Computed values

formula; space group; experiment; method; ΔE_f [eV atom⁻¹]
rhombohedral Bi2Te3; R-3m; formation enthalpy = -79.21 kJ/mol (powder, 298 K, EMF of concentration cells); optB86b-vdW; -0.22
Co2B2O3Se3; P-1; -; r2SCAN+rVV10; -1.40
calcium scandate; Pnma, no. 62; -; r2SCAN+rVV10; -3.76
B2 NiAl; Pm-3m; formation enthalpy = -120 kJ/mol, or -0.61 eV/atom (B2); r²SCAN; -0.68
MgSb₅; C2/m, no. 12; -; r2SCAN+rVV10; -0.11
Lu₃O₄; C2/m, no. 12; -; r2SCAN+rVV10; -3.67
Cs2Ga6Ge3Te14; P-3m1; -; r2SCAN+rVV10; -0.50
Mn₂VO₆; P2₁/c, no. 14; -; r2SCAN+U; -2.06
CuBO₃; Pmma, no. 51; -; r2SCAN+U+rVV10; -1.50
ScIn₃S₆; Pm, no. 6; -; r2SCAN+rVV10; -1.08
Ca₅Nb₃O₁₂; P2₁/c, no. 14; -; r²SCAN; -3.17
LiMgTi₄V₂N₈; C222, no. 21; -; GGA-PBEsol; -1.49